First-principles data

| formula | symmetry | case | theory | cell volume per atom [A^3/atom] | observed |
|---|---|---|---|---|---|
| PdRb2Te2 | Immm | - | LDA | 32 | - |
| Y4PTe3 | Pm-3m | - | PBEsol | 26 | - |
| Ag3Al8Ti | C222 | - | PBE | 18 | - |
| Bi2Sb4Te9 | P-3m1 | -1.5% biaxial strain in the (0001) plane | PET-MAD-S 1.6+D3(BJ) (machine-learned potential) | 33 | - |
| Co5NiPd2 | P3m1 | - | PBE | 12 | - |
| La4N2O3 | P-6m2 | at 3 GPa | PET-OMat-S (machine-learned potential) | 18 | - |
| CsPt3RbS4 | Cmmm | - | PBEsol | 26 | - |
| Hf3O8Sn | Pmm2 | - | SevenNet-0 (machine-learned potential) | 12 | - |
| GeSn4 | R-3m | +1.2% uniaxial strain along [010] | GFN1-xTB (tight binding) | 32 | - |
| In | I4_1/amd | - | r2SCAN | 27 | In (I4/mmm): volume 25.49 Å³/atom (diffraction) |
| Mo6CaS8 | R-3 | - | PET-OMat-S (machine-learned potential) | 19 | - |
| ZB AsGa | - | - | r2SCAN | 23 | volume 22.59 Å³/atom (diffraction) |
| As2In3P | P3m1 | +2% uniaxial strain along [0001] | PET-OMat-S (machine-learned potential) | 29 | - |
| C5GeSi4Sn2 | P3m1 | +2.4% biaxial strain in the (10-10) plane | SevenNet-0 (machine-learned potential) | 14 | - |
| NbW2Mo | Pm | - | MACE-MPA-0 (machine-learned potential) | 16 | - |
| HfSi2Zr | P4/mmm | - | PBE | 19 | - |